## NaLaHf2O6 (Amm2), at 4 GPa
MACE-MPA-0 (machine-learned potential) results
volume: 14 Å³ per atom

## C2CuGaSc (P-4m2)
LDA results
density of states within about 0.2 eV of the Fermi level: 0.807 states/eV per atom

## CdS2Zn (R-3m)
LDA results
volume: 17 Å³ per atom

## InNaO (P4/mmm), +0.5% biaxial strain in the (001) plane
PBEsol results
lattice constant a: 3.363 Å
lattice constant c: 4.442 Å
density: 5.083 g/cm³
mean distance to the nearest neighbour: 2.273 Å
shortest distance from In to its first shell of neighbours: 2.221 Å
longest distance from In to its first shell of neighbours: 2.221 Å

## Mo2W3 (Fmmm)
PBE results
volume: 16 Å³ per atom

## GaIn3O6 (Cm)
PBE results
volume: 13 Å³ per atom

## ClPZr (P-4m2)
LDA results
calculated band gap: 0.3 eV

## CCa2LaP (P4mm), at 2 gigapascals
r2SCAN results
lattice constant a: 4.571 Å
lattice constant c: 5.892 Å
density: 3.534 g/cm³
mean distance to the nearest neighbour: 2.466 Å
shortest distance from La to its first shell of neighbours: 2.237 Å
longest distance from La to its first shell of neighbours: 2.237 Å

## CoErKS3 (Cmcm)
PBE results
remark: 4f levels left out
calculated gap between filled and empty bands at the mesh's k-points, which can be wider than the band gap (0 if under 0.1 eV): 0.29 eV

## C2GeSi11 (R3m), (0001) plane strained biaxially by -1.2%
PBEsol results
volume: 17 Å³ per atom

## AsNb2P3Ta2 (C2), -1% uniaxial strain parallel to [010]
PBEsol results
energy relative to the unstrained cell: 1.153 meV/atom
uniaxial stress, positive in tension: -2.279 GPa

## NbP (P-6m2)
r2SCAN results
lowest optical phonon at the zone centre (negative if imaginary): 312.1 cm⁻¹

## AlAs5Ga7P3 (Cm), +1.5% uniaxial strain parallel to [001]
PBE results
lattice constant a: 26.17 Å
lattice constant b: 3.985 Å
lattice constant c: 7.024 Å
density: 4.475 g/cm³
mean distance to the nearest neighbour: 2.429 Å
shortest distance from As to its first shell of neighbours: 2.466 Å

## Cu3SbSe4 (I-42m), (001) plane strained biaxially by +1%
PET-OMAD-S (machine-learned potential) results
volume: 22 Å³ per atom
experimental value: unstrained Cu3SbSe4 (I-42m): volume = 22.59 Å³/atom (diffraction)

## Hg3MgSe8Sn2 (C2)
PET-OMAD-S+D3(BJ) (machine-learned potential) results
lowest optical phonon at the zone centre (negative if imaginary): 26.92 cm⁻¹

## NiO6Sr2Te (I4/m)
PBEsol results
largest spin moment on one atom: 1.538 μB

## Ge3N8Sn3 (R-3m)
PBE results
formation energy: 0.3 eV per atom

## AlAs2Ga3P2 (Pm)
PBE results
shortest distance from P to its first shell of neighbours: 2.381 Å
longest distance from P to its first shell of neighbours: 2.408 Å

## Ge3NiPt5Si (Amm2)
PBEsol results
longest distance from Pt to its first shell of neighbours: 2.979 Å

## vacancy-ordered double perovskite Cl6Cs2W
PBEsol results
Poisson's ratio (Hill average): 0.281
longitudinal speed of sound in a polycrystal: 2.245 km/s
transverse speed of sound in a polycrystal: 1.238 km/s
elastic Debye temperature: 134.1 K

## Si2TiV (Cmmm)
PBE results
formation energy: -0.4 eV per atom

## AsPTa2 (Imm2), (001) plane strained biaxially by -2%
PBEsol results
density of states within about 0.2 eV of the Fermi level: 0.133 states/eV per atom
energy relative to the unstrained cell: 15.80 meV/atom
mean in-plane stress, positive in tension: -7.768 GPa

## Cl3P3Pb2Ti2 (P-6m2), at 1 gigapascals
r2SCAN results
volume: 21 Å³ per atom

## O4VW (Cmmm)
r2SCAN results
remark: doubtful: it includes the strain energy of another functional's geometry
formation energy: -2.4 eV per atom